Compound & Symmetry & Case & Theory & Remark & Result & experimental value \\
\hline
SrSnTeO6 & P312 & start: r²SCAN & G₀W₀@r2SCAN & - & lowest direct r2SCAN+G0W0 bandgap 5.75 eV; minimum direct gap minus fundamental gap from G0W0 on top of r2SCAN 0.15 eV & - \\
CLi$_{18}$O$_{36}$Ta$_{18}$ & P-6m2 & spin-restricted & r²SCAN & - & density 9.41 g/cc; cohesive energy 6.27 eV/atom & - \\
NaAlTe2 & I-42d & - & r²SCAN & - & K$_{0}$ 24 GPa & - \\
O$_{26}$Si$_{4}$Sr$_{3}$Ta$_{6}$ & P-62m & $\mathrm{Au_{i}}$ center & the study of a defect (r2SCAN, against HSE06's band edges) & - & defect formation energy (DFE) with E$_{F}$ at the center of the band gap, under defect-favoring growth conditions 1.81 eV; gold interstitial defect formation energy relative to the pure element, with the Fermi level at midgap 1.81 eV & - \\
C15 HfNi$_{2}$ & - & (100)-oriented surface & RPBE & - & N adsorption energy (RPBE) -1.35 eV & - \\
C$_{3}$La$_{2}$N$_{6}$ & R-3c & - & r²SCAN & - & V/N 19.4 Å3/atom & - \\
LaBi3Te6 & P21/m & - & r²SCAN & - & magnetic moment per atom 0.00 μB per atom & - \\
AgBO$_{4}$Zn$_{2}$ & P2$_{1}$/c & - & HSE06 & - & V/N 12.4 Å3/atom & - \\
CaCoO$_{2}$ & Cmcm & (110)-oriented surface & r²SCAN & - & γ$_{surf}$ 0.76 J m-2 & - \\
ZrTe5 & Cmcm & - & vdW-DF3-opt2 & - & exfoliation energy normalised by in-plane area 18.19 meV Å⁻² & - \\
MgO$_{6}$SiTe & P-31c & - & HSE06 & - & V/N 10.2 Å3/atom & - \\
mullite-type Al$_{5}$BO$_{9}$ & - & (021)-oriented surface & r²SCAN & may be polar & γ$_{surf}$ 1.44 J m-2 & - \\
Pd$_{2}$SnSr$_{2}$ & C2/c & - & r2SCAN+rVV10 & - & heat of formation -0.76 eV/atom & - \\
Fe$_{8}$Ni & I4/mmm & - & PBEsol & - & area-weighted mean surface energy from the Wulff construction 2.785 J m-2; particle flatness (Wulff model) 1; elongation of the Wulff polyhedron 1.01; ECS sphericity 0.96; formation energy of a 5 nm nanoparticle 0.299 eV/atom & - \\
BaPb3 & P63/mmc & - & r²SCAN & - & magnetic moment per atom 0.00 μB per atom & - \\
Ti5TaN6 & C2/m & - & r²SCAN & - & elongation of the Wulff polyhedron 1.01; particle flatness (Wulff model) 1; fraction of the Wulff shape covered by the predominant {hkl} family 67 %; area-weighted mean surface energy from the Wulff construction 1.46 J m-2; formation energy of a 5 nm nanoparticle -1.675 eV/atom; ECS sphericity 0.81 & - \\
CdGeK & P2$_{1}$/c & (100)-oriented surface & r²SCAN & - & γ$_{surf}$ 0.26 J m-2 & - \\
Li5FePd6 & Immm & (001) surface & RPA, on RPBE's structures & - & RPA adsorption energy of H -0.47 eV & - \\
BiO$_{19}$Ta$_{7}$ & P-6c2 & $\mathrm{Si_{i}}$ center & r2SCAN, against HSE06's band edges & - & donor transition level below the conduction band minimum 0.59 eV; distance of the deepest charge transition level from the closer band edge 1.13 eV & - \\
Al$_{2}$Y & Cmmm & - & r²SCAN & - & heat of formation -0.39 eV/atom & Al2Y (Fd-3m): formation enthalpy = -151 kJ/mol (298 K) \\
PrFeGe3 & I4mm & (101) surface & r²SCAN & - & γ$_{surf}$ 1.14 J m-2 & - \\
Sr3Al3N5 & P-1 & - & HSE06 & - & heat of formation -1.13 eV/atom & - \\
cubic BaSnO3 & Pm-3m & - & HSE06 & - & theoretical bandgap energy 2.62 eV & band gap = 3.17 eV (cubic perovskite, single crystal, 5 K, optical absorption) \\
AsNaNiO$_{4}$ & R-3 & - & r²SCAN & - & maximum local magnetic moment 1.66 μ_B; J$_{s}$ 0.00 T; magnetic energy difference ΔE = E$_{other}$ − E$_{FM}$ (lowest-energy other order) -7 meV per magnetic atom & - \\
perovskite GdNiO$_{3}$ & Pnma & - & r2SCAN+U & - & theoretical smallest direct gap 0.46 eV & - \\
L12 LaSn$_{3}$ & Pm-3m & - & r2SCAN+rVV10 & - & K$_{0}$ 62 GPa & bulk modulus = 51.5 GPa (295 K, from elastic constants of the neutron phonon dispersion) \\
AgAlCd$_{2}$Te$_{4}$ & I-42m & - & evGW0 & - & theoretical bandgap energy 2.12 eV & - \\
Ti2Mo & I4/mmm & - & OFR2 & - & V/N 16.2 Å3/atom & - \\
La$_{2}$O$_{4}$Pd & Cmce & - & HSE06 & - & theoretical bandgap energy 1.38 eV & - \\
HfN$_{3}$Sc$_{2}$ & P-3m1 & - & r²SCAN & - & density 7.52 g/cc; E$_{hull}$ (compound itself excluded from the hull) 13 meV per atom; cohesive energy 6.95 eV/atom; D(E$_{F}$) 0.17 per eV per atom & - \\
HfN$_{2}$V & P6$_{3}$/mmc & - & r²SCAN & - & heat of formation -1.45 eV/atom & - \\
Ba$_{2}$O$_{4}$V & P2$_{1}$/c & - & r2SCAN+U & the magnetic order is undecided & maximum local magnetic moment 0.69 μ_B; J$_{s}$ 0.10 T; magnetic energy difference ΔE = E$_{other}$ − E$_{FM}$ (lowest-energy other order) 0.0 meV per magnetic atom & - \\